DFT results

- TaZr3C4 (space group P-6m2): DFT (LDA) (remark: doubtful) density of states within about 0.2 eV of the Fermi level 0.225 states/eV per atom
- Ta$_{6}$AgAl (space group Pm$\bar{3}$), -0.75% biaxial strain in the (001) plane: DFT-PBE density of states within about 0.2 eV of the Fermi level 1.328 states/eV per atom
- ScBP$_{2}$ (space group P$\bar{3}$m1), at 2.5 GPa: DFT-PBEsol density of states within about 0.2 eV of the Fermi level 0.272 states/eV per atom
- KLiTaNbO6 (space group R3): revPBE (remark: doubtful) energy of formation -2.39 eV per atom
- In$_{4}$PBi$_{3}$ (space group Amm2): MACE-MPA-0 (machine-learned potential) volume 29.0 Å³ per atom
- Ag$_{5}$NiSn$_{2}$ (space group Pmmn): DFT-PBEsol (remark: without LO-TO splitting) top optical phonon 179 cm⁻¹
- In$_{3}$GaTeSe$_{3}$ (space group P3m1), at 2 GPa: PET-OMat-S+D3(BJ) (machine-learned potential) lowest optical phonon at the zone centre (negative if imaginary) 19.92 cm⁻¹
- As$_{2}$Sb$_{2}$SeTe$_{5}$ (space group Pm), +1% biaxial strain in the (001) plane, other dimensions held: SevenNet-0+D3(BJ) (machine-learned potential) energy relative to the unstrained cell 1.596 meV/atom, mean in-plane stress, positive in tension 0.866 GPa
- YLaAl2O6 (space group R3): MACE-MPA-0 (machine-learned potential) (remark: without LO-TO splitting) top optical phonon 684 cm⁻¹
- InGaSeTe (space group Ima2), +2% biaxial strain in the (001) plane, other dimensions held: DFT-PBEsol energy relative to the unstrained cell 4.709 meV/atom, mean in-plane stress, positive in tension 1.427 GPa
- WMoSe$_{2}$Te$_{2}$ (space group P3m1): DFT (LDA) calculated band gap 0.17 eV
- Ba$_{2}$ZnSeO$_{6}$ (space group Fm$\bar{3}$m): DFT (LDA) energy of formation -2.09 eV per atom
- Hf$_{3}$Zr$_{2}$CN$_{4}$ (space group Immm): MACE-MPA-0 (machine-learned potential) lowest optical phonon at the zone centre (negative if imaginary) 102.7 cm⁻¹
- Sb4As3I3 (space group Cm): PBE+D3(BJ) density of states within about 0.2 eV of the Fermi level 0.147 states/eV per atom
- SnSSe, nanosheet: PET-OMat-S (machine-learned potential) (remark: without LO-TO splitting) top optical phonon 323 cm⁻¹
- FeNiB2 (space group Pmc21), +2.25% biaxial strain in the (001) plane, other dimensions held: PET-MAD-S 1.6 (machine-learned potential) energy relative to the unstrained cell 15.49 meV/atom, mean in-plane stress, positive in tension 13.51 GPa
- 2H-CuAlO$_{2}$ (space group P6$_{3}$/mmc), at 12 GPa: rigid-ion Morse (force field) volume 9.3 Å³ per atom [experiment: CuAlO2 (P63/mmc) at ambient pressure: volume = 9.99 Å³/atom (diffraction)]
- SnHgSTe (space group R3m): SCAN (remark: doubtful: it includes the strain energy of another functional's geometry) energy of formation -0.06 eV per atom
- Ti$_{2}$HfCN$_{2}$ (space group P3m1): MACE-MPA-0 (machine-learned potential) volume 10.6 Å³ per atom
- GaS, nanosheet, +3.6% biaxial strain in its plane: DFT-PBEsol electron affinity 4.34 eV
- LiBiSn$_{2}$O$_{6}$ (space group P4/mmm): DFT-PBE (remark: doubtful) volume 13.5 Å³ per atom
- SnGeTe$_{2}$, nanosheet: DFT-PBE (remark: doubtful) ionization potential 4.28 eV
- CaTa$_{2}$O$_{6}$ (space group Fm$\bar{3}$m): DFT-HSE06 calculated band gap 3.46 eV [experiment: CaTa2O6 (phase not stated): band gap = 4.0 eV]
- CuCr$_{2}$Se$_{4}$ (space group Fd$\bar{3}$m), +1.6% uniaxial strain along [001]: CHGNet 0.3.0 (machine-learned potential) energy relative to the unstrained cell 0.359 meV/atom, uniaxial stress, positive in tension 0.383 GPa